Computed values

Crystal & Symmetry & System & Method & Remark & Result & experimental value \\
\hline
ZnN4H8Cl2 & No. 12 & Br_Cl, 1 out of 6 & r2SCAN+D4 & - & energy of substitution 0.3 eV & - \\
B5As3Sb2 & No. 5 & (100)-oriented surface, 3.9 Å thick film & hybrid DFT (HSE06) & - & calculated bandgap energy 0.0 eV & - \\
Nb4Zr3N7 & No. 8 & neutral Vac_Zr (site 3 of 3), supercell of 42 atoms & MS-PBEl & - & average DOS within approximately ±0.4 eV of the Fermi level 0.251 states/eV per atom & - \\
ordered Zr0.5Ti0.5Se2 & No. 10 & Sc_Zr, 1 out of 4 & PET-OMat-S (machine-learned potential) & doubtful: it includes the strain energy of another functional's geometry & energy of substitution 0.0 eV & - \\
Ga4Co3 & No. 166 & (0001)-oriented surface, 12.8 Å thick film & DFT (r2SCAN) & - & mean NN distance 2.410 angstrom; film thickness measured between the outermost atomic centers 11.28 angstrom; min. internuclear distance 2.372 angstrom & - \\
GaRu2V2 & No. 63 & (010)-oriented surface, 10.6 Å thick film & DFT (r2SCAN) & - & work function 5.1 eV & - \\
CrCu2Na2Te4 & No. 12 & (010)-oriented surface, 4.0 Å thick film & DFT (r2SCAN) & - & work function 5.1 eV & - \\
VYO4 & No. 141 & - & DFT-PBEsol & - & total (electronic + ionic) dielectric constant 12 & static permittivity = 9.9 (polycrystal, microwave dielectric measurement) \\
Pd3Co & No. 166 & (11-20)-oriented surface, 4.0 Å thick film & DFT-PBEsol & - & work function 4.7 eV & - \\
TaHf2Ge6 & No. 21 & neutral Vac_Hf, supercell of 36 atoms & optPBE-vdW & - & average DOS within approximately ±0.4 eV of the Fermi level 0.353 states/eV per atom & - \\
Ti2HfGeO8 & No. 6 & neutral Vac_O (site 7 of 8), 24-atom cell, chemical potentials of the pure elements & hybrid DFT (HSE06) & - & defect formation enthalpy ΔHf 6.1 eV & - \\
TiSrF5 & No. 15 & neutral Ti_Sr, supercell of 28 atoms & mBEEF & - & calculated widest gap in the density of states around EF 4.440 eV; calculated E_gap (HOMO-LUMO) 0.367 eV & - \\